* trigonal SeTaTe<sub>3</sub>Zr (No. 156), V<sub>Te</sub><sup>0</sup> defect (site 1 of 3), periodic cell with 24 atoms: DFT-LDA N(E) within ~0.4 eV of E<sub>F</sub> 0.390 states/eV per atom
* Hf3BSe3 (P21/m), (010) surface, 8.9 Å film: r2SCAN meta-GGA N(E) within ~0.2 eV of E<sub>F</sub> 0.309 states/eV per atom
* rhombohedral CoFe<sub>4</sub>Mn<sub>2</sub> (No. 160), (11-20) face, t<sub>film</sub> = 6.1 Å: DFT (PBEsol) (remark: doubtful) work function φ 4.17 eV
* PuZnPd (Imma): HSE06 hybrid DFT N(E) within ~0.4 eV of E<sub>F</sub> 0.571 states/eV per atom, spin polarisation near the Fermi level 6.33 %, largest single-site spin moment (m<sub>max</sub>) 5.063 μ_B
* tetragonal CoGeLaN (No. 129), (100) face, t<sub>film</sub> = 9.6 Å: r2SCAN meta-GGA work function φ 3.08 eV
* tetragonal AgAu<sub>2</sub> (No. 141), Ag<sub>i</sub><sup>0</sup> defect, Ag-rich case, periodic cell with 24 atoms: SOGGA (remark: doubtful: it includes the strain energy of another functional's geometry) formation enthalpy 3.12 eV
* rhombohedral AsNi<sub>2</sub>O<sub>6</sub>Sc (No. 146), Ti<sub>Sc</sub> defect, 1 of 4 replaced: r2SCAN meta-GGA (remark: doubtful: the run may have ended in a false, metastable or unconverged electronic or spin state) calculated largest spacing between adjacent energy levels near the Fermi level 2.038 eV, calculated occupied-unoccupied gap 0.000 eV
* tetragonal Cl<sub>4</sub>KTl (No. 88), (001) face, t<sub>film</sub> = 11.3 Å: r2SCAN meta-GGA calculated E<sub>g</sub> (direct) 2.971 eV
* BiCuSeTe, Se<sub>Cu</sub><sup>0</sup> defect in a sheet, periodic cell with 32 atoms: HSE06 hybrid DFT (remark: doubtful: the moment doesn't fit the electron count, so bands are partly filled on this k-mesh) calculated largest spacing between adjacent energy levels near the Fermi level 0.245 eV, calculated occupied-unoccupied gap 0.000 eV, total spin moment per cell 0.500 μ_B, largest single-site spin moment (m<sub>max</sub>) 0.069 μ_B
* chalcopyrite Sb<sub>2</sub>SnZn, Re<sub>Zn</sub> defect, 1 of 8 replaced: r2SCAN meta-GGA substitutional energy 3.06 eV
* monoclinic wolframite NbO<sub>4</sub>Sc, Ba<sub>Sc</sub> defect, 1 of 4 replaced: HISS (remark: doubtful) calculated largest spacing between adjacent energy levels near the Fermi level 2.885 eV [measured: NbO4Sc (P2/c): optical gap 4.8 eV (from a fit with excitons, not a Tauc plot, at room temperature, by diffuse reflectance, on a powder)]
* NbTe2, sheet: DFT-LDA work function φ 5.34 eV
* trigonal CuRh<sub>3</sub>Ti<sub>2</sub> (No. 164), (10-10) face, t<sub>film</sub> = 11.1 Å: r2SCAN meta-GGA avg. NN distance r<sub>NN</sub> 2.524 Å, z<sub>max</sub> − z<sub>min</sub> of the slab's atomic positions 9.781 Å, shortest nearest-neighbor distance 2.447 Å
* Zr4IrGa (I422), (100) surface, 16.5 Å film: r2SCAN-L work function φ 3.26 eV
* tetragonal Cu<sub>4</sub>Ge<sub>4</sub>Ta<sub>5</sub> (No. 87): r2SCAN meta-GGA average volume per atom 14.8 A^3/atom
* tetragonal Co<sub>2</sub>FePt (No. 99), (110) face, t<sub>film</sub> = 5.6 Å: r2SCAN meta-GGA total magnetic moment per atom 1.83 μB/atom